Computed values

1. YTOS (space group I4/mmm), at a pressure of 12 GPa: LDA volume 13 Å³ per atom
2. 2H-barium manganite (space group P6₃/mmc), FM state: PBE calculated energy gap 0.3 eV
3. ordered Si₀.₅Ge₀.₅ (space group Pmna), under biaxial strain of -3% in the (001) plane: r2SCAN maximum distance from Si to its first-shell neighbors 2.372 angstrom, relative change in the (001) interplanar spacing 2.140 %
4. ordered CdSe₀.₅Te₀.₅ (space group P3m1): HSE06 calculated energy gap 1.2 eV
5. P₂SiWO₈ (space group Pm): rev-vdW-DF2 average distance from the P site to its 4 nearest neighbors 1.775 angstrom
6. Co₃NiSi₄ (cobalt nickel silicide) (space group R3), under biaxial strain of +1.5% in the (0001) plane: PBEsol DOS within ~0.2 eV of EF 0.391 states/eV per atom, strain energy per atom 6.190 meV per atom, direction-averaged in-plane stress σip (positive for tension) 6.183 GPa
7. ordered Sn₀.₀₆₂₅Si₀.₄₃₇₅Ge₀.₅ (space group P4̄m2), at a pressure of 4 GPa: PBEsol volume 21 Å³ per atom
8. Ga₂AlN₃ (gallium aluminum nitride) (space group Cm), under biaxial strain of +1.5% in the (001) plane: MACE-MPA-0 (machine-learned potential) volume 12 Å³ per atom
9. ZrSi₃O₈ (space group C2/m): r2SCAN crystallographic density Dx 4.699 g cm⁻³, average nearest-neighbour interatomic distance 1.805 angstrom, cell length a 8.545 angstrom, lattice constant b 5.768 angstrom, cell length c 4.357 angstrom, conventional unit cell angle β 92.87 degrees
10. In₃Al₂GaP₃As₃ (space group Cm), -2% [001] uniaxial strain: PBEsol volume 24 Å³ per atom
11. Pb₃CdSe₄ (lead cadmium selenide) (space group C2/m), under biaxial strain of -1.5% in the (100) plane: PET-MAD-S 1.6 (machine-learned potential) strain energy per atom 2.743 meV per atom, direction-averaged in-plane stress σip (positive for tension) -1.027 GPa
12. CdZnSeTe (space group P3m1), biaxially strained by +2.25% in the (112̄0) plane, cell otherwise fixed: LDA harmonic mean of the directional hole effective masses 0.153 m_0, strain energy per atom 10.79 meV per atom, direction-averaged in-plane stress σip (positive for tension) 2.654 GPa
13. rhombohedral GaLaO₃, under biaxial strain of -1.2% in the (0001) plane: PET-MAD-S 1.6+D3(BJ) (machine-learned potential) volume 11 Å³ per atom; vs experimental value: unstrained GaLaO3 (R-3c): volume 11.91 Å³/atom (diffraction)
14. SnGeSi₂O₈ (space group P3), at a pressure of 2 GPa: HSE06@PBE calculated energy gap 4.9 eV
15. FeNi2O4 (space group Fd-3m), +1.5% biaxial strain in the (001) plane, other dimensions held: WC (remark: doubtful) DOS within ~0.4 eV of EF 0.797 states/eV per atom, strain energy per atom 6.091 meV per atom, direction-averaged in-plane stress σip (positive for tension) 6.842 GPa
16. InGaAlSb₃ (indium gallium aluminum antimonide) (space group Imm2): r2SCAN (remark: doubtful: it includes the strain energy of another functional's geometry) formation energy per atom -0.2 eV/atom
17. Na₂MgSe₂ (sodium magnesium selenide) (space group Ibam): PBEsol Voigt–Reuss–Hill shear modulus 10.41 GPa, Hill-averaged Young's modulus 27.63 GPa, Poisson's ratio νH in the Hill approximation 0.327, aggregate compressional wave velocity VP 3.659 km/s, polycrystalline shear wave velocity 1.857 km/s
18. berlinite (AlPO4) (space group P3221): PBEsol cell length a 4.987 angstrom, cell length c 11.03 angstrom, crystallographic density Dx 2.557 g cm⁻³, average nearest-neighbour interatomic distance 1.570 angstrom; vs experimental value: a = 4.941, c = 10.94 Å, density 2.56 g/cm³ (berlinite)
19. MgCdGeSiO₆ (space group R3), under biaxial strain of +3% in the (0001) plane: PET-MAD-S 1.6 (machine-learned potential) volume 10 Å³ per atom
20. TaMo₃S₅Te₃ (space group Pm): PBE+D3(BJ) volume 20 Å³ per atom
21. Tl₃AsSe₂S (space group Cm), biaxially strained by +2.25% in the (001) plane, cell otherwise fixed: PBEsol harmonic mean of the directional hole effective masses 0.329 m_0, strain energy per atom 3.511 meV per atom, direction-averaged in-plane stress σip (positive for tension) 0.875 GPa
22. Ca₃PbF₈ (calcium lead fluoride) (space group Pm3̄m): SevenNet-0 (machine-learned potential) incompressibility 74 GPa
23. Ni-Ag-Sn compound Ni₃Ag₃Sn₂ (space group Pmm2): r2SCAN formation energy per atom 0.1 eV/atom
24. ilmenite sodium niobium oxide: MACE-MPA-0 (machine-learned potential) volume 14 Å³ per atom; vs experimental value: volume 12.83 Å³/atom (diffraction)